Computed values

compound	space group	case	method	result	expt.
tetragonal FeCo2CSn	P4/mmm	-0.75% (001) biaxial strain	PBE	net magnetic moment μ 0.51 Bohr magnetons per atom	-
cubic AlCoMnTa	F-43m	-	PBE	volume per atom 13.1 Å3/atom	-
high quartz (SiO2)	-	-1.2% (11-20) biaxial strain	GLLB-SC	calculated direct band gap 9.944 eV	unstrained SiO2 (P42/mnm): optical gap 8.75 eV (single crystal, 290 K, optical absorption threshold)
HfTaSi2	R-3m	-	PET-OMat-S (machine-learned potential)	shear modulus (VRH average) 43.17 GPa; VRH Young's modulus 117.7 GPa; C11 201.7 GPa; C12 93.15 GPa; C13 133.3 GPa; C33 162.8 GPa	-
GaAlO3	R32	-	PBE0	calculated direct band gap 6.430 eV	GaAlO3 (alloy, R-3c): band gap 6.45 eV (film, XPS energy-loss onset)
TaNbAs2	Imm2	-	PBEsol	volume per atom 17.1 Å3/atom	-
delafossite ScCuO2	R-3m	-	PET-OMAD-S+D3(BJ) (machine-learned potential)	volume per atom 12.3 Å3/atom	volume 12.75 Å³/atom (diffraction)
orthorhombic Cd2SeS	Pmn21	+1.5% (001) biaxial strain, out-of-plane dimension fixed	revPBE	hole eff. mass (directional harmonic avg.) 0.259 m0; total energy per atom referenced to zero strain 4.001 meV atom⁻¹; average in-plane stress (tensile positive) 1.453 GPa	-
HfSSe	-	freestanding sheet, +0.8% in-plane biaxial strain	LDA	electron affinity 5.39 eV	-
tetragonal TiPt	P4/mmm	-	PBEsol	crystallographic density D_x 13.11 g/cc; average nearest-neighbor distance ⟨d_NN⟩ 2.736 Å; unit-cell edge length a 3.348 Å; c lattice constant 2.745 Å; average of the 10 shortest interatomic distances from the Ti site 2.738 Å	-
hexagonal GaInO3	-	[0001] axis strained by +3%, remaining dimensions unchanged	PBEsol	average nearest-neighbor distance ⟨d_NN⟩ 2.016 Å; shortest center-to-vertex distance in the O coordination polyhedron 1.922 Å; longest O bond length in the first coordination shell 2.211 Å	-
tetragonal CuCdO2	P4/mmm	-	LDA	volume per atom 10.9 Å3/atom	-